Calculations on a neutral Si vacancy (V_Si) (site 4 of 10) in GeSi5 in Cm, #8 (36-atom supercell, Ge-rich conditions) with r²SCAN yield an E_f of 3.8 eV.
With PBEsol, we obtain for IrCo in C2/m (remark: doubtful) a magnetic moment per atom of 0.5 μB per atom.
Calculations on In2SbAs in P-4m2 with HSE06 yield a calculated bandgap energy of 0.0 eV. When InAs0.50Sb0.50 (alloy, zinc blende, F-43m) is measured, the band gap is 0.11 eV (film, 5 K, magneto-infrared transmission).
Calculations on the (110) surface of NaSi2N3 in Cmc2_1, #36 (9.5 Å thick layer) with PBE (remark: doubtful: it includes the strain energy of another functional's geometry) yield an E_surf of 1.3 J/m^2.
With PBEsol, we obtain for the (11-20) surface of AlGa2P3 in P3m1, #156 (5.8 Å thick layer) a VBM depth below vacuum of 5.5 eV.
Calculations on BaPb2Ti3O9 in P3m1 with PBE yield a ΔEf of -2.6 eV atom⁻¹.
With PBEsol, we obtain for neutral antisite In on the Al sublattice (In_Al) (site 1 of 2) in Al2GaInO6 in Cm, #8 (30 atoms per supercell) an avg. 1NN radial relaxation around the defect (+ outward, − inward) of 0.224 Å and a largest displacement of a host atom of 0.234 Å.
Calculations on Sb substituting for Se in TiSSe in P-6m2 (1 in 8) with LDA (remark: doubtful) yield a D(E) averaged from about 0.4 eV below to about 0.4 eV above EF of 0.558 states/eV per atom.
With HSE06, we obtain for Ni2Rb3KO4 in Amm2, #38 a magnetic moment per atom of 0.4 μB per atom.
With WC, we obtain for RuCoWZr3Si3 in Pm, #6 a D(E) averaged from about 0.4 eV below to about 0.4 eV above EF of 0.502 states/eV per atom.
Calculations on Pb substituting for Al (next to 3 As and 1 P) in Al2PAs in R3m (under +0.5% of biaxial strain in the (0001) plane ({111} on the underlying cubic axes), 1 in 14) with LDA (remark: doubtful: it includes the strain energy of another functional's geometry) yield a substitutional energy of 2.4 eV.
With PBEsol, we obtain for the (010) surface of RuGeO4 in Cmmm, #65 (6.3 Å thick layer) a WF of 6.1 eV.
With B3LYP, we obtain for a neutral As vacancy in Mg2AsI in P3m1 (36-atom cell) a calculated maximum gap around the Fermi energy of 1.491 eV, a calculated E_LUMO − E_HOMO of 0.464 eV, a total spin moment per cell of 1 μB and a largest local magnetic moment (spin contribution) of 0.025 μB.
With LDA, we obtain for the (100) surface of Si2CGe in Pmn2_1, #31 (10.1 Å thick layer) a conduction band minimum below the vacuum level of 4.8 eV.
Calculations on the (100) surface of palladium diphosphide (PdP2) in C2/c, #15 (5.9 Å thick layer) with HSE06@PBE (remark: doubtful: the step to a band edge, which was taken from another method's bands, may not hold here) yield a conduction band minimum below the vacuum level of 4.9 eV.
With r²SCAN+rVV10, we obtain for neutral antisite Pt on the Sn sublattice (Pt_Sn) in PtSn3S7Se in R3m, #160 (24-atom cell, chemical potentials of the pure elements) (remark: doubtful: it includes the strain energy of another functional's geometry) an E_f of 0.2 eV.
Calculations on Ni3CoSi2 in P2_1/m, #11 with MACE-MPA-0 (machine-learned potential) yield a volume per atom of 11 Å3/atom.
With r²SCAN, we obtain for K2TlBi3S6 in C2/m a hole effective mass mh* harmonically averaged over directions of 0.530 m0, a highest Γ-point phonon frequency of the simulation cell of 250.6 cm⁻¹ and an E_mix (ref. TlBiS2 and KBiS2, both R-3m) of -1.229 meV/atom.
With r²SCAN, we obtain for a neutral Al vacancy (V_Al) (4-fold site) in Al4CuRu in R-3m, #166 (24-atom cell, chemical potentials of the pure elements) an E_f of 2.6 eV.
With r²SCAN+rVV10, we obtain for Al8Nb3 in C2/m, #12 (remark: doubtful: it includes the strain energy of another functional's geometry) a ΔEf of -0.4 eV atom⁻¹.
With AM05, we obtain for a Se substitutional on Cl (Se_Cl) in α-caesium chloride in Pm-3m, #221 (sublattice concentration 1/16) (remark: doubtful: it includes the strain energy of another functional's geometry) a substitutional energy of 3.2 eV.
Calculations on the (100) surface of Si2CN4 in Aea2 (11.1 Å film) with PBE0@PBE yield a calculated bandgap energy of 5.9 eV.
With PET-OMat-S+D3(BJ) (machine-learned potential), we obtain for a 2D slab of InSb3Se3Te3 in Pm, #6 (1 layer thick) a cleavage energy Ecl of 0.4 J/m^2.
Calculations on the (11-20) surface of In3PAsSb in P3m1, #156 (4.4 Å thick layer) with HSE03 yield a calculated direct band gap of 2.120 eV.
Calculations on a neutral native Si interstitial (Si_i) in ordered Sn0.25Si0.75O2 in C2, #5 (24-atom cell, chemical potentials of the pure elements) with SCAN (remark: doubtful: it includes the strain energy of another functional's geometry) yield an E_f of 1.0 eV.
Calculations on the (11-20) surface of ordered Sc0.75Al0.25N in R-3m, #166 (6.2 Å thick layer) with r²SCAN yield a ⟨dNN⟩ of 1.995 Å, a vertical distance between the film's topmost and bottommost nuclei of 4.615 Å and a closest atom–atom distance of 1.873 Å.
With r²SCAN, we obtain for a Si substitutional on In (Si_In) (next to 1 As and 5 P) in In3P2As in I4/mmm, #139 (sublattice concentration 1/15) a cell length a of 3.931 Å, a c-axis lattice parameter of 16.65 Å, an average distance from the impurity site to the 6 nearest atoms of 2.556 Å and a relative change in mean atomic volume of -0.292 %.
Calculations on a 2D slab of beta-indium(II) selenide (2 layers thick) with PBE+D3(BJ) yield a ⟨dNN⟩ of 2.662 Å, a thickness between the outermost atoms of 13.77 Å and a mean layer spacing of 8.388 Å.
With SevenNet-l3i5 (machine-learned potential), we obtain for the (110) surface of NiPdSi2 in Pmm2, #25 (6.8 Å thick layer) an E_surf of 0.8 J/m^2.
Calculations on the (001) surface of ordered Hf0.5Zr0.5O2 in P2_1/c, #14 (8.0 Å thick layer) with PBE yield a conduction band minimum below the vacuum level of 3.0 eV.
With PBEsol+D3, we obtain for neutral antisite Li on the In sublattice (Li_In) in lithium indate (LiInO2) in P4/nmm, #129 (32-atom supercell, +1.5% in-plane biaxial strain, (001)-oriented in the ordered crystal's frame, pure-element reservoirs) (remark: doubtful: it includes the strain energy of another functional's geometry) an E_f of 2.8 eV.
Calculations on indium oxide bromide (InOBr) in Pmmn, #59 with PBE+D3(BJ) yield a conduction-band effective mass of 0.26 m0.